Computed values

When Tl₄ZrS₄ [C2/m, #12] is calculated with DD-RSH-CAM+SOC, the calculated largest gap near EF is 1.688 eV and the calculated E_LUMO − E_HOMO is 1.688 eV.

When a Hf substitutional on Zr in double perovskite MgLa₂ZrO₆ (1 of 4 replaced) is calculated with DFT-HSE06, the calculated largest gap near EF is 5.999 eV and the calculated E_LUMO − E_HOMO is 5.999 eV.

Measurements on MgGeO3 (Pbca) find an optical gap of 5.68 eV (polycrystal, 295 K, diffuse reflectance). When clinopyroxene MgGeO₃ [C2/c, #15] is calculated with DFT-HSE06, the calculated largest gap near EF is 4.545 eV and the calculated E_LUMO − E_HOMO is 4.545 eV.

When CuH6N2Br [C2/c] is calculated with HSE06+D3(BJ), the calculated largest gap near EF is 3.534 eV and the calculated E_LUMO − E_HOMO is 3.534 eV.

When a Bi substitutional on Se (site 2 of 5) in ZrPt₄S₅Se₅ [Cm, #8] (doped with 10% bismuth) is calculated with rMS-RPBEl, the calculated largest gap near EF is 0.300 eV and the calculated E_LUMO − E_HOMO is 0.000 eV.

When ScAgV₂O₇ [C2, #5] is calculated with GW (G₀W₀@PBEsol), the calculated largest gap near EF is 4.291 eV and the calculated E_LUMO − E_HOMO is 4.291 eV.

Measurements on undoped SiC (4H, P63mc) find a band gap of 3.25 eV (300 K). We ran DFT-HSE06 on a Cl substitutional on C (site 1 of 2) in 4H-SiC (1 of 16 replaced) and found that its calculated largest gap near EF is 1.847 eV and its calculated E_LUMO − E_HOMO is 0.000 eV.

We ran DFT-HSE06 on B8N3P4As [Pmm2] and found that its calculated largest gap near EF is 1.323 eV and its calculated E_LUMO − E_HOMO is 1.323 eV.

When a Cl substitutional on Te (4-fold site) in Sc₄N₂Te₃ [Pnma, #62] (1 of 12 replaced) is calculated with DFT-PBEsol, the calculated largest gap near EF is 0.895 eV and the calculated E_LUMO − E_HOMO is 0.000 eV.

When In₃BN₄ [P6₃mc, #186] is calculated with DFT-HSE06, the calculated largest gap near EF is 1.172 eV and the calculated E_LUMO − E_HOMO is 1.172 eV.

When Mg₂TeCl₂ [R-3m, #166] is calculated with HSE06+D3(BJ), the calculated largest gap near EF is 2.037 eV and the calculated E_LUMO − E_HOMO is 2.037 eV.

Experiment gives Ag2BiO3 (Pnn2) an optical gap of 1.25 eV (roughly, at an unstated temperature, by spectroscopic ellipsometry, on a polycrystal). When a Hg substitutional on Ag (3-fold site) in Ag₂BiO₃ [Pnn2, #34] (1 of 8 replaced) is calculated with DFT-PBEsol, the calculated largest gap near EF is 0.664 eV and the calculated E_LUMO − E_HOMO is 0.000 eV.

We ran RS-DDH on a neutral vacant Cl site in AlCl₃ [R-3, #148] (supercell size: 32 atoms) and found that its calculated largest gap near EF is 3.422 eV, its calculated E_LUMO − E_HOMO is 3.337 eV, its net spin magnetic moment per cell is 1 μ_B and its largest atomic spin magnetic moment is 0.115 μ_B.

We ran HISS on a neutral vacant Ni site in Ti₃Pt₂NiSi₃ [P3m1, #156] (supercell size: 36 atoms) and found that its calculated largest gap near EF is 0.899 eV and its calculated E_LUMO − E_HOMO is 0.899 eV.

We ran RS-DDH on a Na substitutional on Li in lithium niobite (LiNbO₂) (doped with 25% sodium) and found that its calculated largest gap near EF is 2.488 eV and its calculated E_LUMO − E_HOMO is 2.342 eV.

When a Sr substitutional on K in cubic K₂LiAlH₆ (1 of 8 replaced) is calculated with vdW-DF3-opt2, the calculated largest gap near EF is 2.520 eV and the calculated E_LUMO − E_HOMO is 0.000 eV.

We ran DFT-r2SCAN on a C substitutional on P in ordered Ga₁.₅Al₁.₅N₂P [P-4m2, #115] (1 of 8 replaced) and found that its calculated largest gap near EF is 0.550 eV and its calculated E_LUMO − E_HOMO is 0.000 eV.

When neutral antisite Th on the K sublattice (site 2 of 2) in K₂ThSnSe₄ [P2/m, #10] (supercell size: 32 atoms) is calculated with DFT-PBEsol, the calculated largest gap near EF is 0.711 eV and the calculated E_LUMO − E_HOMO is 0.000 eV.

We ran DFT-HSE06 on neutral antisite I on the As sublattice in Cd₄AsSe₂I [I-42m, #121] (supercell size: 32 atoms) and found that its calculated largest gap near EF is 1.040 eV and its calculated E_LUMO − E_HOMO is 0.000 eV.

When a neutral vacant K site in K₂B₂Se₇ [P-1, #2] (supercell size: 44 atoms) is calculated with DFT-PBEsol, the calculated largest gap near EF is 1.626 eV and the calculated E_LUMO − E_HOMO is 0.000 eV.

When MgAl₂Se₄ [P-42m, #111] is calculated with DFT-r2SCAN, the calculated largest gap near EF is 2.678 eV and the calculated E_LUMO − E_HOMO is 2.678 eV.

We ran DFT-HSE06 on Zn₆SSe₂Te₃ [Cm, #8] and found that its calculated largest gap near EF is 1.374 eV and its calculated E_LUMO − E_HOMO is 1.374 eV.

Experimentally, undoped Bi2Se3 (rhombohedral tetradymite, R-3m) has a band gap of 0.22 eV (10 K, luminescence). We ran r²SCAN+D3(BJ)-ATM on a Ca substitutional on Bi in rhombohedral Bi₂Se₃ [R-3m, #166] (1 of 14 replaced) and found that its calculated largest gap near EF is 0.913 eV and its calculated E_LUMO − E_HOMO is 0.000 eV.

We ran DFT-HSE06 on a Pd substitutional on Cu in stannite Cu₂CdSiTe₄ [I-42m, #121] (1 of 8 replaced) and found that its calculated largest gap near EF is 0.907 eV and its calculated E_LUMO − E_HOMO is 0.000 eV.

When Se substituting for Sb (site 1 of 3) in GaAl5As3Sb3 [Pmm2] (1 in 6) is calculated with TM, the calculated largest gap near EF is 0.836 eV and the calculated E_LUMO − E_HOMO is 0.000 eV.

When an Os substitutional on Fe in FeGa₃ [P4₂/mnm, #136] (1 of 8 replaced) is calculated with DFT-r2SCAN, the calculated largest gap near EF is 0.559 eV and the calculated E_LUMO − E_HOMO is 0.559 eV.

We ran r²SCAN+D3(BJ) on a Cl substitutional on O (site 3 of 3) in Ca₃SiO₅ [P6₃mc, #186] (1 of 20 replaced) and found that its calculated largest gap near EF is 1.556 eV and its calculated E_LUMO − E_HOMO is 1.556 eV.

When Nb substituting for Ta in LaTaO4 [Cmc21] (1 in 4) is calculated with r²SCAN+D3(BJ)-ATM, the calculated largest gap near EF is 3.696 eV and the calculated E_LUMO − E_HOMO is 3.696 eV.

We ran M06-SX on a neutral Au vacancy in Rb3K2AuBi2 [R-3m] (32-atom cell) (remark: doubtful) and found that its calculated largest gap near EF is 0.509 eV and its calculated E_LUMO − E_HOMO is 0.509 eV.

We ran DFT-HSE06 on neutral Cu in an interstitial position in SrRhO₆I [P312, #149] (supercell size: 27 atoms) and found that its calculated largest gap near EF is 1.883 eV and its calculated E_LUMO − E_HOMO is 0.000 eV.

We ran DFT-HSE06 on ordered In₀.₇₅Al₀.₂₅As [R3m, #160] and found that its calculated largest gap near EF is 0.786 eV and its calculated E_LUMO − E_HOMO is 0.786 eV.

When TlGeVCl₆ [P312, #149] is calculated with DFT-HSE06 (remark: doubtful), the calculated largest gap near EF is 1.845 eV.